When Cs2PtI6 (Fm-3m) is measured, the optical gap is 1.3 eV (powder, UV-vis-NIR with integrating sphere). Calculations on Cs2PtI6 in Fm-3m with mBJ yield a computed E_gap of 1.10 eV.

With SevenNet-l3i5 (machine-learned potential), we obtain for HfZr4C4As in I4/mmm (remark: without LO-TO splitting) a top zone-centre optical mode of 632 cm^-1.

Calculations on Hf3IrPdIn3 in P-6 (-2% biaxial strain in the (11-20) plane) with PET-OMat-S (machine-learned potential) yield a cell volume per atom of 19.9 Å^3/atom.

Calculations on Hg2Zn3SSe4 in R3m with hybrid DFT (HSE06) yield a computed minimum direct band gap of 0.851 eV.

With DFT (r2SCAN), we obtain for PbZn2SnS4 in Pmmm a crystallographic density Dx of 5.776 g cm⁻³, a mean nearest-neighbour distance of 2.736 Å, an a-axis lattice constant of 3.895 Å, a b of 5.505 Å, a c lattice constant of 7.842 Å and a mean distance between the zinc site and the 6 closest atoms of 2.760 Å.

Calculations on ScPd6Sb in P4/mmm with DFT (PBEsol) yield a cell volume per atom of 15.6 Å^3/atom.

Calculations on Li2FeBr5 in Cm with hybrid DFT (HSE06) yield a computed E_gap of 2.26 eV.

With rev-vdW-DF2, we obtain for HfS2 in R-3m a cell volume per atom of 22.3 Å^3/atom.

Calculations on scheelite-type KTcO4 in I41/a (+0.8% biaxial strain in the (001) plane) with DFT (PBEsol) yield a CBM effective mass of 2.58 m₀.

With MVS, we obtain for Mg6Zr3Sc5 in Amm2 (Amm2 order with 62% unlike pairs) a mean density of states in a window of roughly ±0.4 eV centred on EF of 0.765 states/eV per atom.

With DFT (r2SCAN), we obtain for Al8N2P4SbAs in Fmm2 an a-axis lattice constant of 7.528 Å, a b of 7.558 Å, a c lattice constant of 20.76 Å, a crystallographic density Dx of 3.174 g cm⁻³, a mean nearest-neighbour distance of 2.248 Å and a min. As–1NN distance of 2.404 Å.

With hybrid DFT (HSE06), we obtain for Au8InSn2 in C2/m (-2.25% biaxial strain in the (001) plane, other dimensions held) a computed E_gap of 0.00 eV.

With SevenNet-l3i5 (machine-learned potential), we obtain for Fe2CuCo2NiGa2 in P-4m2 a modulus of rigidity (Hill average) of 50.28 GPa, a Young's modulus (Voigt–Reuss–Hill average) of 137.5 GPa, a c11 of 221.2 GPa, a c12 of 125.2 GPa, a c13 of 166.9 GPa and a c33 of 198.8 GPa.

With DFT (PBEsol), we obtain for CeIr3 in R-3m (-0.8% uniaxial strain along [11-20]) (remark: doubtful: the cells may differ in a second way, such as a distortion that only some of them made, so their differences needn't come from the stated change) a mean density of states in a window of roughly ±0.4 eV centred on EF of 1.526 states/eV per atom, an E(ε) − E(0) of -0.029 meV atom⁻¹ and a uniaxial stress (tension positive) of -0.778 GPa.

With DFT (PBEsol), we obtain for HfTiNbN3 in P3m1 a cell volume per atom of 10.4 Å^3/atom.

Calculations on CaSnCl4 in C2/m (+3.6% biaxial strain in the (100) plane, other dimensions held) with rev-vdW-DF2 yield an E(ε) − E(0) of 11.19 meV atom⁻¹ and a ⟨σ∥⟩ (tension positive) of 1.873 GPa.

With PET-OMat-S (machine-learned potential), we obtain for CoIrAl in F-43m a ΔHf of -0.10 eV/atom.

Calculations on Sc3Au2Zn2In2 in Cm with DFT (PBEsol) yield a bulk modulus B of 95 GPa.

Calculations on Ge7Si2C3 in Cm with DFT (PBEsol) yield a cell volume per atom of 16.4 Å^3/atom.

With DFT (PBEsol), we obtain for MgHgZn2TeSe3 in Cm (+3% biaxial strain in the (001) plane, other dimensions held) a hole eff. mass (directional harmonic avg.) of 0.191 m₀, an E(ε) − E(0) of 14.75 meV atom⁻¹ and a ⟨σ∥⟩ (tension positive) of 2.928 GPa.

With HISS+SOC, we obtain for Nb2GaC MAX phase (-0.5% uniaxial strain along [0001]) a computed E_gap of 0.00 eV.

With CAM-B3LYP, we obtain for KBaP in F-43m a softest optical mode frequency at q = 0 (negative if unstable) of 118.0 cm^-1.

Experiment gives unstrained InBi (P4/nmm) a volume of 29.88 Å³/atom (diffraction). With r2SCAN+D3(BJ), we obtain for InBi in P-6m2 (+2% uniaxial strain along [0001]) a cell volume per atom of 29.4 Å^3/atom.

Calculations on V2AgO6 in P-1 with DFT (PBEsol) yield a ΔHf of -1.87 eV/atom.

With DFT (PBEsol), we obtain for cubic perovskite KNbO3 (at 16 GPa) (remark: doubtful) a hole eff. mass (directional harmonic avg.) of 1.361 m₀.

With DFT-LDA, we obtain for KRuO3 in P21/c (remark: doubtful: the k-mesh, or the interpolation on it, may be too coarse) a magnetic moment of 0.05 Bohr magnetons per atom.

With LAK, we obtain for rock-salt CoO (-1.6% biaxial strain in the (110) plane) (remark: not the ground state) a magnetic moment of 1.50 Bohr magnetons per atom.

Calculations on Sc2In3BN6 in P3m1 with DFT (PBEsol) yield a CBM effective mass of 0.37 m₀.

Calculations on CAl4Br6O in R3m with SevenNet-0+D3(BJ) (machine-learned potential) yield a ΔHf of -0.76 eV/atom.

Calculations on Ag2ReCl6 in Fm-3m with PBEsol+SOC yield a magnetic moment of 0.31 Bohr magnetons per atom.

Calculations on Zr3AlS in Cmcm with DFT (PBEsol) yield a softest optical mode frequency at q = 0 (negative if unstable) of 90.41 cm^-1.

With DFT (r2SCAN), we obtain for Ag4Ba2SrCaBi4 in C2/m a mean density of states in a window of roughly ±0.4 eV centred on EF of 0.059 states/eV per atom.